Calculated properties

SevenNet-0 (machine-learned potential) run on PbBi₂ZrO₆ (R32), pressurized to 6 GPa finished: average volume per atom = 15.6 A^3/atom
DFT-PBE run on HfNbO₄ (Pc) finished: average volume per atom = 11.4 A^3/atom
PBE+D3(BJ) run on cubic trilithium bismuthide (Fm-3m), (001) biaxial strain, ε = +2.4% finished: average volume per atom = 17.7 A^3/atom
DFT-PBE run on TaNbAsP (Pmm2), (001) biaxial strain, ε = +0.75% finished: average volume per atom = 16.9 A^3/atom
r2SCAN+SOC run on BaCaW₂O₈ (I-4), pressurized to 15 GPa finished: average volume per atom = 12.9 A^3/atom
DFT-PBEsol run on Co₈GeSi₃ (Pm) finished: average volume per atom = 10.5 A^3/atom
PET-OMAD-S (machine-learned potential) run on WNbSi4 (Cmmm) finished: average volume per atom = 13.9 A^3/atom
MACE-MPA-0 (machine-learned potential) run on niobium monophosphide (P6₃/mmc) finished: average volume per atom = 15.6 A^3/atom
DFT-PBEsol run on SrSc₂HfO₆ (Imm2), (001) biaxial strain, ε = -1.5% finished: average volume per atom = 12.3 A^3/atom
MACE-MPA-0+D3(BJ) (machine-learned potential) run on In₂GaAlO₆ (Cm) finished: average volume per atom = 11.8 A^3/atom
DFT-PBE run on Pb₂Si₆C₅Ge₃ (P3m1) finished: average volume per atom = 16.3 A^3/atom
DFT-PBE run on Zr6CN3 (R3), +2.25% uniaxial strain along [0001] finished: average volume per atom = 14.9 A^3/atom
DFT-PBE run on GeSn₅N₈ (Pm) finished: average volume per atom = 16.2 A^3/atom
DFT-PBE run on Hf₂Ti₂AlN₃ (P6₃/mmc) finished: average volume per atom = 12.6 A^3/atom
DFT-r2SCAN run on NbSiC₂ (Pm), (001) biaxial strain, ε = +2.4% finished: average volume per atom = 12.3 A^3/atom
MACE-MPA-0 (machine-learned potential) run on La₃ScO₆ (P3m1) finished: average volume per atom = 15.3 A^3/atom
DFT-PBEsol run on Pb₅STe₄ (I4/mmm), (001) biaxial strain, ε = +1% finished: average volume per atom = 32.6 A^3/atom
PET-MAD-S 1.6 (machine-learned potential) run on ScInN₂ (R-3m) finished: average volume per atom = 11.9 A^3/atom
DFT-PBE run on LuTb₄Co₂As (I4/mcm) finished: average volume per atom = 22.7 A^3/atom
GFN1-xTB (tight binding) run on SiSn (Imm2) finished: average volume per atom = 27.1 A^3/atom
MACE-MPA-0 (machine-learned potential) run on Ti₃NiPd₂Ge₃ (Amm2) finished: average volume per atom = 15.2 A^3/atom
SevenNet-0 (machine-learned potential) run on Mn₃Ir₂Al₃ (P-6m2), uniaxial strain ∥ [0001]: -1% finished: average volume per atom = 15.4 A^3/atom
DFT-PBEsol run on rutile-type silicon(IV) oxide finished: average volume per atom = 8.0 A^3/atom; vs experiment: volume = 7.75 Å³/atom (diffraction)
DFT (LDA) run on α-aluminum(III) oxide (R-3c) finished: average volume per atom = 8.3 A^3/atom; vs experiment: volume = 8.47 Å³/atom (diffraction)